First-principles data

- Ge₄SeS₃ in P1̄: GW (G₀W₀@HSE06) calculated electronic band gap 1.9 eV
- HgBeTe₂ in I4̄2d: HSE06 calculated electronic band gap 1.9 eV
- Cu₂ZnSiSe₃S in Cm: HSE06 calculated electronic band gap 1.8 eV
- RbNa₂BO₃ in Pmmn: r²SCAN calculated electronic band gap 3.8 eV
- strontium orthogermanate (Sr₂GeO₄) in P3̄m1: r²SCAN calculated electronic band gap 3.1 eV
- In₂AsP in P4̄m2: HSE06 calculated electronic band gap 0.8 eV
- Th₃AsN₃ in R3m: HSE06 calculated electronic band gap 1.6 eV
- InSbS₄ in P2/m: HSE06 calculated electronic band gap 1.2 eV
- Al₂SeS₂ in Cc: HSE06 calculated electronic band gap 3.2 eV
- Sr₄GeBr₄ in C2/m: HSE06 calculated electronic band gap 0.9 eV
- sphalerite zinc selenide: HSE06 calculated electronic band gap 2.5 eV; vs lab value: band gap 2.6 eV (0 K)
- pyrochlore samarium zirconate: HSE06 (remark: 4f levels left out) calculated electronic band gap 4.9 eV
- lithium cyanamide (Li₂CN₂) in I4/mmm: an optimally tuned hybrid calculated electronic band gap 6.7 eV
- Tl2HgSnSe4 in I-42m: HSE06 calculated electronic band gap 1.3 eV; vs lab value: band gap 1.26 eV
- Nb₃P₂ in Pnma: r²SCAN calculated electronic band gap 0.0 eV
- Nb5Sb4 in I4/m: r²SCAN calculated electronic band gap 0.0 eV; vs lab value: band gap 0 eV (a metal, no gap)
- Sr3In(BO3)3 in R-3: HSE06 calculated electronic band gap 5.6 eV
- Mg₁₆ZnAl₁₂ in I4̄3m, no spin: r²SCAN calculated electronic band gap 0.0 eV
- B2 HfCo: r²SCAN calculated electronic band gap 0.0 eV
- ZrNF in R-3m: HSE06 calculated electronic band gap 3.4 eV
- Hf₃Te₂ in I4/mmm: r2SCAN+D4 calculated electronic band gap 0.0 eV
- CuFeO₃ in R3̄: r²SCAN calculated electronic band gap 0.3 eV
- AlS in R3m: DD-RSH-CAM calculated electronic band gap 2.7 eV
- stannite Cu₂CdSiTe₄ in I4̄2m: HSE06 calculated electronic band gap 1.3 eV
- Rb₂CdGeTe₄ in I4̄2m: HSE06 calculated electronic band gap 1.3 eV
- K2NaAlAs2 in Ibam: HSE06 calculated electronic band gap 1.9 eV
- indium disilicate (In₂Si₂O₇) in C2/m: HSE06 calculated electronic band gap 4.8 eV
- UMg₃Ni₈ in R3m: r²SCAN calculated electronic band gap 0.0 eV
- BaMg₂Sb₂ in P3̄m1: an optimally tuned hybrid with spin-orbit coupling calculated electronic band gap 1.4 eV
- Sc₆Te₂Se in C2/m: r²SCAN calculated electronic band gap 0.0 eV
- RuPSe in P21/c: G0W0 with spin-orbit coupling calculated electronic band gap 0.6 eV
- Heusler Ni₂MnSn in Fm3̄m: r²SCAN calculated electronic band gap 0.0 eV